## half-Heusler LaPdBi
r2SCAN0 results
calculated band-gap energy: 1.10 eV
measured: band gap = 0.05 eV (polycrystal, Arrhenius slope of high-temperature resistivity)

## cubic Co3O4 (space group Fd-3m)
revPBE results
c33: 283 GPa
c44: 92.3 GPa
c66: 92.3 GPa

## alpha-V2C
LDA results
formation energy from the elements: -0.54 eV/atom
measured: V2C (phase not stated): formation enthalpy = -147.5 kJ/mol (298 K)

## zinc-blende InP (space group F-43m)
rVV10 results
aggregate shear modulus: 29.5 GPa
aggregate Young's modulus: 75.9 GPa
Poisson's ratio (polycrystalline average): 0.285
c11: 84.4 GPa
c12: 46.0 GPa
c13: 46.0 GPa
measured: shear modulus = 33 GPa, Young's modulus = 89 GPa, Poisson's ratio = 0.369 (zincblende, 300 K, stress and strain within {111} plane; derived from measured elastic constants, ultrasonic wave velocity), C11 = 101.1 GPa (zincblende, 300 K), C12 = 56.1 GPa

## monoclinic BiMnO3 (space group C2/c)
r2SCAN+D4 results
unit-cell parameter a: 9.557 Å
lattice parameter b: 5.509 Å
unit-cell edge length c: 9.649 Å
unit cell parameter beta: 108.09 degrees
measured: a = 9.569, b = 5.602, c = 9.879 Å (single crystal, 4.8 K, single-crystal X-ray diffraction, on the paper's own axes)

## orthorhombic Cr2SiO4 (space group Fddd)
HSEsol results
remark: in its own antiferromagnetic order
magnetic moment: 0.00 Bohr magnetons per atom

## tetragonal CsO2
PBE+D3 results
formation energy from the elements: -0.94 eV/atom
measured: formation enthalpy = -286 kJ/mol (298 K)

## CrAs (space group Pnma)
LAK results
aggregate shear modulus: 67.1 GPa
aggregate Young's modulus: 163 GPa
Poisson's ratio (polycrystalline average): 0.212
c11: 175 GPa
c12: 60.3 GPa
c13: 60.5 GPa

## monoclinic K2AgIn3Se6 (space group C2/c)
r2SCAN+D3 results
unit-cell parameter a: 11.678 Å
lattice parameter b: 11.671 Å
unit-cell edge length c: 21.260 Å
unit cell parameter beta: 98.19 degrees

## cubic CeIn3 (space group Pm-3m)
AM05 results
unit-cell parameter a: 4.625 Å
measured: a = 4.68 Å (AuCu3 type)

## diaspore (AlO(OH)) (space group Pnma)
optB86b-vdW results
aggregate shear modulus: 117 GPa
aggregate Young's modulus: 281 GPa
Poisson's ratio (polycrystalline average): 0.197
c11: 333 GPa
c12: 89.7 GPa
c13: 77.9 GPa
measured: shear modulus = 117.2 GPa (by Brillouin spectroscopy, on a single crystal)

## orthorhombic Al2W3O12
LDA results
remark: the highest of several in any direction
long-wavelength LO phonon frequency ωLO: 1062 cm⁻¹

## Ho-211 (BaHo2CuO5)
GGA-PBEsol results
remark: in its own antiferromagnetic order; 4f moments left out
magnetic moment: 0.00 Bohr magnetons per atom

## monoclinic SnNb2O6 (space group C2/c), on the r2SCAN structure
LC-ωPBE results
calculated smallest direct band-gap energy Eg,dir: 7.44 eV

## cubic NdB6 (space group Pm-3m)
vdW-DF3-opt2 results
c33: 473 GPa
c44: 67.8 GPa
c66: 67.8 GPa
measured: C44 = 59 GPa (single crystal, 200 K, ultrasonic)

## cubic perovskite KMnF3 (space group Pm-3m)
vdW-DF2 results
volume per atom: 15.6 Å^3/atom
measured: volume = 14.65 Å³/atom (293 K, diffraction)

## rock-salt ZrC (space group Fm-3m)
PBE0 results
unit-cell parameter a: 4.692 Å
measured: a = 4.68 Å (fcc, pyrolytic deposit)

## inverse spinel CoGa2O4 (space group Imma)
PBE+U results
high-frequency dielectric constant: 4.68

## cubic Laves phase LaAl2
LDA results
bulk modulus B: 75 GPa
measured: bulk modulus = 69 GPa

## LaOs2 (space group P63/mmc)
B3LYP results
unit-cell parameter a: 5.364 Å
unit-cell edge length c: 9.576 Å
measured: a = 5.419, c = 9.083 Å (MgZn2 type (C14))

## CuFeS2 (space group I-42d)
revTPSS results
sound velocity, longitudinal: 4.93 km s⁻¹
S-wave velocity VS: 2.14 km s⁻¹
T_Debye: 276 K
measured: longitudinal speed of sound = 4.72 km/s (tetragonal chalcopyrite, ceramic, 300 K, ultrasonic 5 MHz transducer), transverse speed of sound = 2.536 km/s (tetragonal chalcopyrite, ceramic, 300 K, ultrasonic 5 MHz transducer), Debye temperature = 294 K (chalcopyrite)

## β-Ge3N4 (space group P63/m)
r²SCAN results
E_coh: 4.52 eV/atom

## β-FeSO4
revTPSS results
unit-cell parameter a: 8.745 Å
lattice parameter b: 6.818 Å
unit-cell edge length c: 4.828 Å
measured: a = 8.704, b = 6.801, c = 4.787 Å (293 K, diffraction, on the paper's own axes)

## CuSO4 (space group Pnma)
LAK results
remark: in its own antiferromagnetic order
magnetic moment: 0.00 Bohr magnetons per atom